{"compound": "Ba2Ag2PAs", "space_group": "P-6m2", "method": "DFT (PBEsol)", "unit-cell edge length a [Å]": 4.499, "density [g/cm^3]": 6.378, "mean NN distance [Å]": 2.862}
{"compound": "Ti3CoPd2Ge3", "space_group": "Amm2", "system": "+2% [001] uniaxial strain", "method": "DFT (PBE)", "unit-cell edge length a [Å]": 3.690, "length of lattice vector b [Å]": 11.43, "cell parameter along the c axis [Å]": 6.509, "density [g/cm^3]": 7.659, "mean NN distance [Å]": 2.503, "min. Ti–1NN distance [Å]": 2.636}
{"compound": "Tl2FBr", "space_group": "P4/mmm", "method": "DFT (PBEsol)", "unit-cell edge length a [Å]": 4.391, "cell parameter along the c axis [Å]": 6.234, "density [g/cm^3]": 7.013, "mean NN distance [Å]": 3.105}
{"compound": "TaWMo2Si8", "space_group": "Cmm2", "system": "6 GPa", "method": "DFT (PBEsol)", "unit-cell edge length a [Å]": 4.506, "length of lattice vector b [Å]": 7.847, "cell parameter along the c axis [Å]": 9.002, "density [g/cm^3]": 8.153, "mean NN distance [Å]": 2.588, "min. Si–1NN distance [Å]": 2.573}
{"compound": "ordered Hf0.5Zr0.5N", "space_group": "P4/mmm", "method": "DFT (PBEsol)", "unit-cell edge length a [Å]": 3.194, "cell parameter along the c axis [Å]": 13.60, "density [g/cm^3]": 10.69, "mean NN distance [Å]": 2.247}
{"compound": "Cs2AuSbI6", "space_group": "P4/mmm", "method": "DFT (PBEsol)", "unit-cell edge length a [Å]": 5.891, "cell parameter along the c axis [Å]": 11.83, "density [g/cm^3]": 5.443, "mean NN distance [Å]": 3.141}
{"compound": "InTaCl8", "space_group": "P2", "method": "PBE+D3(BJ)", "unit-cell edge length a [Å]": 5.900, "length of lattice vector b [Å]": 7.786, "cell parameter along the c axis [Å]": 6.071, "density [g/cm^3]": 3.491, "mean NN distance [Å]": 2.345, "cell angle beta (conventional cell) [deg]": 98.80}
{"compound": "Zn4SiGe3N8", "space_group": "P1", "system": "-2.4% [010] uniaxial strain", "method": "DFT (r2SCAN)", "unit-cell edge length a [Å]": 5.436, "length of lattice vector b [Å]": 5.303, "cell parameter along the c axis [Å]": 6.389, "density [g/cm^3]": 5.588, "mean NN distance [Å]": 1.851, "min. Si–1NN distance [Å]": 1.743}
{"compound": "BiTeCl", "space_group": "P63mc", "method": "PBE+D3(BJ)", "unit-cell edge length a [Å]": 4.245, "cell parameter along the c axis [Å]": 12.45, "density [g/cm^3]": 6.359, "mean NN distance [Å]": 2.990, "min. Cl–1NN distance [Å]": 2.976, "maximum first-shell Cl–neighbour separation r_max [Å]": 2.976, "experiment": "a = 4.241 Å"}
{"compound": "GeSi2O6", "space_group": "C222", "system": "-1.5% [001] uniaxial strain", "method": "DFT-LDA", "unit-cell edge length a [Å]": 5.139, "length of lattice vector b [Å]": 9.055, "cell parameter along the c axis [Å]": 5.562, "density [g/cm^3]": 2.885, "mean NN distance [Å]": 1.620, "min. O–1NN distance [Å]": 1.605}
{"compound": "ordered InAs0.5Sb0.5", "space_group": "P4/mmm", "method": "DFT (PBEsol)", "unit-cell edge length a [Å]": 4.152, "cell parameter along the c axis [Å]": 5.843, "density [g/cm^3]": 7.029, "mean NN distance [Å]": 2.921}
{"compound": "YLuV2O8", "space_group": "I-4m2", "system": "(001) plane strained biaxially by +1%", "method": "DFT (PBE)", "unit-cell edge length a [Å]": 7.170, "cell parameter along the c axis [Å]": 6.233, "density [g/cm^3]": 5.117, "mean NN distance [Å]": 1.817, "min. O–1NN distance [Å]": 1.717, "maximum first-shell O–neighbour separation r_max [Å]": 1.721}
{"compound": "CuS2", "space_group": "Pa-3", "system": "-2% uniaxial strain along [111]", "method": "DFT (r2SCAN)", "unit-cell edge length a [Å]": 5.766, "density [g/cm^3]": 4.425, "mean NN distance [Å]": 2.152, "min. Cu–1NN distance [Å]": 2.433, "maximum first-shell Cu–neighbour separation r_max [Å]": 2.457, "mean strain normal to the load axis [%]": 0.536, "experiment": "unstrained CuS2 (pyrite type, Pa-3): density = 4.24 g/cm³; unstrained CuS2 (pyrite, Pa-3): a = 5.79 Å"}
{"compound": "LiZn", "space_group": "I41/amd", "method": "DFT (PBEsol)", "unit-cell edge length a [Å]": 4.298, "cell parameter along the c axis [Å]": 6.053, "density [g/cm^3]": 4.296, "mean NN distance [Å]": 2.628}
{"compound": "ordered PbS0.5Se0.5", "system": "2D slab, +2% uniaxial strain along the shortest lattice vector", "method": "DFT (PBEsol)", "unit-cell edge length a [Å]": 4.337, "length of lattice vector b [Å]": 4.204, "mean NN distance [Å]": 2.720, "geometric thickness (center to center of the outermost atoms) [Å]": 2.773, "min. Se–1NN distance [Å]": 2.773, "maximum first-shell Se–neighbour separation r_max [Å]": 3.027}
{"compound": "BaAl4", "space_group": "I4/mmm", "method": "DFT (PBE)", "unit-cell edge length a [Å]": 4.580, "cell parameter along the c axis [Å]": 11.32, "density [g/cm^3]": 3.428, "mean NN distance [Å]": 2.872, "min. Ba–1NN distance [Å]": 3.508, "maximum first-shell Ba–neighbour separation r_max [Å]": 3.642, "experiment": "a = 4.54, c = 11.16 Å (body-centred tetragonal), density = 3.54 g/cm³ (X-ray density)"}
{"compound": "Nd2Co3Al5", "space_group": "Ibam", "method": "DFT (PBE)", "unit-cell edge length a [Å]": 9.942, "length of lattice vector b [Å]": 12.54, "cell parameter along the c axis [Å]": 5.587}
{"compound": "Sn2CGe", "space_group": "P-4m2", "method": "DFT (r2SCAN)", "unit-cell edge length a [Å]": 3.930, "cell parameter along the c axis [Å]": 5.663, "density [g/cm^3]": 6.113, "mean NN distance [Å]": 2.362, "min. Ge–1NN distance [Å]": 2.564, "maximum first-shell Ge–neighbour separation r_max [Å]": 2.564}
{"compound": "ordered Hf0.5Ti0.5O2", "space_group": "Pmmn", "system": "2 GPa", "method": "DFT (PBEsol)", "unit-cell edge length a [Å]": 3.441, "length of lattice vector b [Å]": 3.476, "cell parameter along the c axis [Å]": 10.16, "density [g/cm^3]": 7.931, "mean NN distance [Å]": 1.974, "min. O–1NN distance [Å]": 1.937, "experiment": "Hf0.5Ti0.5O2 (Pbcn) at ambient pressure: density = 7.21 g/cm³"}
{"compound": "In3GaTe2Se2", "space_group": "F222", "system": "(010) plane strained biaxially by -0.75%", "method": "DFT (PBE)", "unit-cell edge length a [Å]": 7.001, "length of lattice vector b [Å]": 11.76, "cell parameter along the c axis [Å]": 11.71, "density [g/cm^3]": 5.700, "mean NN distance [Å]": 2.913, "min. In–1NN distance [Å]": 2.656}
{"compound": "LaYTa2O8", "space_group": "P2", "system": "+1% biaxial strain in the (010) plane", "method": "DFT (PBEsol)", "unit-cell edge length a [Å]": 5.250, "length of lattice vector b [Å]": 5.499, "cell parameter along the c axis [Å]": 5.433, "density [g/cm^3]": 7.655, "mean NN distance [Å]": 2.000, "min. Ta–1NN distance [Å]": 1.875}
{"compound": "YTaO4", "space_group": "P-4m2", "method": "DFT (PBEsol)", "unit-cell edge length a [Å]": 3.553, "cell parameter along the c axis [Å]": 5.339, "density [g/cm^3]": 8.225, "mean NN distance [Å]": 2.094, "experiment": "YTaO4 (phase not stated): density = 7.5 g/cm³ (Nb-activated phosphor)"}
{"compound": "ordered Ge1.5Sn1.5N4", "space_group": "Pm", "system": "-1% [001] uniaxial strain", "method": "DFT (PBE)", "unit-cell edge length a [Å]": 8.503, "length of lattice vector b [Å]": 3.286, "cell parameter along the c axis [Å]": 8.454, "density [g/cm^3]": 5.501, "mean NN distance [Å]": 1.913, "min. N–1NN distance [Å]": 1.852}
{"compound": "Sm2CoSn3", "space_group": "P6/mmm", "method": "DFT (PBE)", "unit-cell edge length a [Å]": 9.146, "cell parameter along the c axis [Å]": 4.168}
{"compound": "Mn2ZrO4", "space_group": "P4322", "method": "PBE+U", "unit-cell edge length a [Å]": 6.406, "cell parameter along the c axis [Å]": 8.988}
{"compound": "Cu2PBr", "space_group": "P-6m2", "system": "4 GPa", "method": "PBE+D3(BJ)", "unit-cell edge length a [Å]": 3.881, "cell parameter along the c axis [Å]": 17.16, "density [g/cm^3]": 5.298, "mean NN distance [Å]": 2.279, "min. Cu–1NN distance [Å]": 2.241, "maximum first-shell Cu–neighbour separation r_max [Å]": 2.530}
{"compound": "ZrO2", "space_group": "C2/m", "method": "DFT (PBEsol)", "unit-cell edge length a [Å]": 13.22, "length of lattice vector b [Å]": 3.976, "cell parameter along the c axis [Å]": 7.030, "density [g/cm^3]": 4.634, "mean NN distance [Å]": 2.003, "cell angle beta (conventional cell) [deg]": 107.1, "experiment": "ZrO2 (phase not stated): density = 6.1 g/cm³ (ceramic, approximate value)"}
{"compound": "Ba2TiSnO6", "space_group": "Fm-3m", "method": "DFT (r2SCAN)", "unit-cell edge length a [Å]": 8.132, "density [g/cm^3]": 6.635, "mean NN distance [Å]": 2.173, "min. Ba–1NN distance [Å]": 2.876, "maximum first-shell Ba–neighbour separation r_max [Å]": 2.876}
{"compound": "CuTaS3", "space_group": "Pnma", "system": "(001) plane strained biaxially by -1.2%", "method": "DFT (PBEsol)", "unit-cell edge length a [Å]": 9.268, "length of lattice vector b [Å]": 3.427, "cell parameter along the c axis [Å]": 11.81, "density [g/cm^3]": 6.033, "mean NN distance [Å]": 2.260, "min. S–1NN distance [Å]": 2.242, "experiment": "CuTaS3 (Pnma): a = 9.49, b = 3.53, c = 11.82 Å (diffraction, on the paper's own axes)"}
{"compound": "Mg3Zn2O5", "space_group": "I4/mmm", "method": "DFT (PBEsol)", "unit-cell edge length a [Å]": 2.999, "cell parameter along the c axis [Å]": 21.15, "density [g/cm^3]": 4.952, "mean NN distance [Å]": 2.109}
{"compound": "La2FeAlO6", "space_group": "P4/mmm", "system": "3 GPa", "method": "DFT (PBEsol)", "unit-cell edge length a [Å]": 3.762, "cell parameter along the c axis [Å]": 7.583, "density [g/cm^3]": 7.067, "mean NN distance [Å]": 2.034, "average of the 6 shortest interatomic distances from the Fe site [Å]": 1.894}
{"compound": "tetragonal perovskite PbTiO3", "method": "DFT (PBEsol)", "unit-cell edge length a [Å]": 3.875, "cell parameter along the c axis [Å]": 4.207, "density [g/cm^3]": 7.967, "mean NN distance [Å]": 1.996, "experiment": "a = 3.9, c = 4.151 Å (diffraction), density = 7.9 g/cm³ (single crystal)"}